According to GGA-PBEsol, a thin (100)-oriented layer of CaPd2Sn (around 8 Å in thickness, indices relative to the ordered structure's axes) has a lattice constant a of 6.187 Å, a lattice constant b of 7.122 Å, a mean distance to the nearest neighbour of 2.693 Å and a height between the outermost atoms of 6.348 Å.
At the r²SCAN level, FrLiHgSe2 (I-4m2, tetragonal) shows a lattice constant a of 4.441 Å and a lattice constant c of 15.02 Å.
According to GGA-PBEsol, Pb at the Cr position (site 1 of 2) in MnCr2GeTe6 (R3, rhombohedral) (1 out of 6) has a lattice constant a of 6.925 Å, a lattice constant c of 18.74 Å, a mean distance from the doped site to its 6 nearest neighbours of 3.157 Å and a change in volume per atom of 3.974 %.
According to r²SCAN+D3(BJ), Hf2ZrS4Se2 (P1, triclinic) has a lattice constant a of 3.683 Å, a lattice constant b of 5.997 Å and a lattice constant c of 9.739 Å.
According to r²SCAN, S substituting for N in HgCoC4N4Se4 (P1) (1 in 8) has a lattice constant a of 4.921 Å, a lattice constant b of 8.550 Å, a lattice constant c of 8.342 Å, a mean distance from the doped site to its nearest neighbour of 1.571 Å and a change in volume per atom of 3.880 %.
At the r²SCAN level, N substituting for O (site 2 of 3) in Ba2Ir3O8 (C2/m) (1 in 16) shows a lattice constant a of 11.98 Å, a lattice constant b of 6.406 Å, a lattice constant c of 5.457 Å, a mean distance from the doped site to its 2 nearest neighbours of 1.885 Å and a change in volume per atom of -0.016 %.
According to r²SCAN, Zn substituting for Al in NiAs-type AlAs (P63/mmc) (1 in 18) has a lattice constant a of 3.759 Å, a lattice constant c of 5.919 Å, a mean distance from the doped site to its 6 nearest neighbours of 2.648 Å and a change in volume per atom of 0.148 %.
At the GGA-PBEsol level, Pt at the Ni position in MnFePdNi (P3m1, trigonal) (doped with 25% platinum) (remark: doubtful) shows a lattice constant a of 2.579 Å, a lattice constant c of 8.250 Å, a mean distance from the doped site to its 12 nearest neighbours of 2.600 Å and a change in volume per atom of 2.711 %.
At the GGA-PBEsol level, Ga substituting for Si in Fe5B2Si (Fmmm) (1 in 4) shows a lattice constant a of 7.719 Å, a lattice constant b of 7.720 Å, a lattice constant c of 10.13 Å, a mean distance from the doped site to its 10 nearest neighbours of 2.415 Å and a change in volume per atom of 1.033 %.
At the r²SCAN level, Hf at the Sc position in Heusler ScNi2Ga (1 out of 8) shows a lattice constant a of 5.992 Å, a mean distance from the doped site to its 8 nearest neighbours of 2.584 Å and a change in volume per atom of 0.264 %.
As measured, NaBiF6 (R-3) has a = 5.47 Å (powder). According to r²SCAN, sodium hexafluorobismuthate (R-3, rhombohedral) has a lattice constant a of 5.310 Å and a lattice constant c of 15.37 Å.
At the r²SCAN level, BaSrRu2O6 (I-42m, tetragonal) shows a lattice constant a of 5.602 Å, a lattice constant c of 8.007 Å, a density of 6.912 g/cm³, a mean distance to the nearest neighbour of 2.130 Å and a shortest distance between two atoms of 1.995 Å.
At the r²SCAN+rVV10 level, P substituting for Se in PtPdTe2Se2 (P21/c) (1 in 8) shows a lattice constant a of 6.375 Å, a lattice constant b of 6.370 Å, a lattice constant c of 6.427 Å, a mean distance from the doped site to its 3 nearest neighbours of 2.448 Å and a change in volume per atom of -0.743 %.
According to GGA-PBEsol, Ru at the Co position (site 2 of 10) in Co10NiCu (P3m1, trigonal) (doped with 3.33% ruthenium) has a lattice constant a of 2.465 Å, a lattice constant c of 24.04 Å, a mean distance from the doped site to its 12 nearest neighbours of 2.476 Å and a change in volume per atom of 0.897 %.
At the rVV10 level, P at the Sb position in Bi2Sb2STe5 (P-1, triclinic) (1 out of 6) shows a lattice constant a of 4.357 Å, a lattice constant b of 7.506 Å, a lattice constant c of 10.53 Å, a mean distance from the doped site to its 6 nearest neighbours of 3.055 Å and a change in volume per atom of -0.698 %.
According to r²SCAN, TiMoN (P4/nmm, tetragonal) has a lattice constant a of 3.059 Å and a lattice constant c of 7.595 Å.
According to r²SCAN+D3(BJ), Zr at the Y position (next to 1 Cl) in Y2I2Cl (C2/m, monoclinic) (1 out of 12) has a lattice constant a of 17.25 Å, a lattice constant b of 3.976 Å, a lattice constant c of 12.02 Å, a mean distance from the doped site to its nearest neighbour of 2.620 Å and a change in volume per atom of -0.891 %.
According to GGA-PBEsol, MnFe5Ni4 (P4mm) has a lattice constant a of 2.437 Å, a lattice constant c of 18.11 Å, a density of 8.779 g/cm³, a mean distance to the nearest neighbour of 2.437 Å and a shortest distance between two atoms of 2.437 Å.
According to r²SCAN, Ti5WRu6 (Immm, orthorhombic) has a lattice constant a of 4.342 Å, a lattice constant b of 6.142 Å, a lattice constant c of 13.02 Å, a density of 9.846 g/cm³, a mean distance to the nearest neighbour of 2.647 Å and a shortest distance between two atoms of 2.645 Å.
At the r²SCAN level, Hf at the Lu position in BaLu2O4 (Fd-3m, cubic) (doped with 12.5% hafnium) shows a lattice constant a of 9.777 Å, a mean distance from the doped site to its 6 nearest neighbours of 2.126 Å and a change in volume per atom of -0.329 %.
According to r²SCAN, YScCu2Ga2 (P-3m1, trigonal) has a lattice constant a of 4.257 Å and a lattice constant c of 6.798 Å.
According to r²SCAN, Cr at the Mo position in V5MoFe2 (I4/mmm, tetragonal) (1 out of 4) has a lattice constant a of 5.842 Å, a lattice constant c of 5.824 Å, a mean distance from the doped site to its 8 nearest neighbours of 2.492 Å and a change in volume per atom of -1.191 %.
According to r²SCAN, P at the Ge position in gamma-magnesium orthogermanate (1 out of 8) has a lattice constant a of 8.256 Å, a mean distance from the doped site to its 4 nearest neighbours of 1.566 Å and a change in volume per atom of 0.289 %.
According to r²SCAN, rubidium tellurate (I4/mmm, tetragonal) has a lattice constant a of 4.008 Å and a lattice constant c of 14.07 Å.
At the GGA-PBEsol level, Al at the Hg position in HgAs2 (P-3m1, trigonal) (doped with 16.7% aluminum) shows a lattice constant a of 3.552 Å, a lattice constant c of 6.547 Å, a mean distance from the doped site to its 6 nearest neighbours of 2.961 Å and a change in volume per atom of 8.101 %.
At the HSE level, Co at the Fe position in sodium ferrite (Pc, monoclinic) (1 out of 8) shows a lattice constant a of 5.709 Å, a lattice constant b of 7.062 Å, a lattice constant c of 5.402 Å, a mean distance from the doped site to its 4 nearest neighbours of 1.852 Å and a change in volume per atom of -0.178 %.
According to GGA-PBEsol, In5N3As2 (R-3m) has a lattice constant a of 3.463 Å and a lattice constant c of 47.18 Å.
At the r²SCAN level, Zr4NbC2N3 (R3m, rhombohedral) shows a lattice constant a of 3.264 Å and a lattice constant c of 39.62 Å.
According to HSE, ordered In0.5Al0.5N (Pna21, orthorhombic) has a lattice constant a of 5.708 Å, a lattice constant b of 6.632 Å, a lattice constant c of 5.347 Å, a density of 5.572 g/cm³, a mean distance to the nearest neighbour of 1.951 Å and a shortest distance between two atoms of 1.881 Å.
At the r²SCAN level, MgBePb2P4 (I-4) shows a lattice constant a of 5.687 Å, a lattice constant c of 11.63 Å, a density of 5.048 g/cm³, a mean distance to the nearest neighbour of 2.348 Å and a mean distance from Pb to its 4 nearest neighbours of 2.625 Å.
At the r²SCAN level, LaScZn2 (P4/mmm, tetragonal) shows a lattice constant a of 3.494 Å and a lattice constant c of 7.248 Å.
At the r²SCAN level, In at the Al position (next to 1 N) in Al8C3N4 (R-3m, rhombohedral) (1 out of 24) shows a lattice constant a of 3.225 Å, a lattice constant c of 55.89 Å, a mean distance from the doped site to its nearest neighbour of 2.035 Å and a change in volume per atom of 1.657 %.